Crystal & Symmetry & Case & Method & Remark & Result & measured \\
\hline
cadmium diarsenide & #98 & (110)-plane biaxial strain: -1.5% & r²SCAN & - & E(ε) − E(0) 3.942 meV atom⁻¹; average in-plane stress (tensile positive) -1.707 GPa & - \\
MgCsN$_{3}$O$_{6}$ & #146 & - & HSE06 & - & computed band gap E$_{g}$ 4.74 eV & - \\
ScCo$_{2}$Hf intermetallic & #225 & - & r²SCAN & without LO-TO splitting & highest phonon wavenumber at q = 0 (without LO–TO splitting) 259 cm⁻¹ & - \\
PbSn$_{2}$Ge$_{3}$Te$_{6}$ & #1 & - & SevenNet-l3i5 (machine-learned potential) & - & V/N 31.3 Å^3/atom & - \\
nickel tungstate & #2 & - & HSE06 & not the ground state & maximum site-projected spin moment 1.757 Bohr magnetons & NiWO4 (P2/c): ordered moment 2.25 μB (for Ni, by neutron diffraction, on a single crystal) \\
Ge3Si & P-4m2 & - & GFN1-xTB (tight binding) & - & V/N 23.7 Å^3/atom & - \\
ZrWNb$_{2}$N$_{4}$ (zirconium tungsten niobium nitride) & #156 & - & PBEsol & without LO-TO splitting & highest phonon wavenumber at q = 0 (without LO–TO splitting) 651 cm⁻¹ & - \\
Cs$_{3}$Ag$_{2}$I (cesium silver iodide) & #123 & - & TASK & - & hole effective mass m$_{h}$* harmonically averaged over directions 0.416 m0 & - \\